NbPt3S6Se2 in P2/m by LDA (VWN) => calculated band gap 0.0 eV
Sn<sub>2</sub>GeSi in P-4m2 by GGA-PBEsol => bulk modulus 57 GPa
bct tin in I4/mmm by GGA-PBEsol => density of states within about 0.2 eV of the Fermi level 0.541 states/eV per atom, mean Fermi velocity 15.01 10⁵ m/s
SnPtS<sub>2</sub>Se<sub>2</sub>, sheet by HSE03 => electron affinity 4.6 eV
hafnium(IV) nitride in I-43d by GGA-PBEsol => static dielectric constant 14 [experiment: Hf3N4 (amorphous): static permittivity 30 (film, grown by atomic layer deposition)]
cadmium metastannate in C2/m, (100) biaxial strain, ε = +2.4% by MACE-MPA-0 (machine-learned potential) => volume 15 Å³ per atom
CsRbBr8 in Pc by PET-OMat-S (machine-learned potential) => shear modulus (Hill average) 2.24 GPa, Young's modulus (Hill average) 5.76 GPa, Poisson's ratio (Hill average) 0.286, longitudinal speed of sound in a polycrystal 1.474 km/s, transverse speed of sound in a polycrystal 0.807 km/s, elastic Debye temperature 77.45 K
ruthenium in Fm-3m by GGA-PBE => volume 14 Å³ per atom [experiment: Ru (P63/mmc): volume 13.57 Å³/atom (diffraction)]
NiCoIn in P6<sub>3</sub>/mmc, pressurized to 4 GPa by GGA-PBE => lattice constant a 4.306 Å, lattice constant c 5.127 Å, density 9.378 g/cm³, mean distance to the nearest neighbour 2.512 Å, shortest distance from In to its first shell of neighbours 2.486 Å, longest distance from In to its first shell of neighbours 2.797 Å
titanium orthosilicate in Cmmm, in the unit cell of HfSiO<sub>4</sub> by GGA-PBE => shear modulus (Hill average) 108.7 GPa, Young's modulus (Hill average) 260.0 GPa, Poisson's ratio (Hill average) 0.196, longitudinal speed of sound in a polycrystal 8.765 km/s, transverse speed of sound in a polycrystal 5.391 km/s
Pb<sub>2</sub>SnSe<sub>3</sub> in P-3m1, in the unit cell of Pb<sub>2</sub>SnS<sub>3</sub> by GGA-PBEsol => bulk modulus 83 GPa
InAlN<sub>2</sub> in P3m1 by r²SCAN => lattice constant a 3.318 Å, lattice constant c 16.29 Å, density 5.446 g/cm³, mean distance to the nearest neighbour 1.976 Å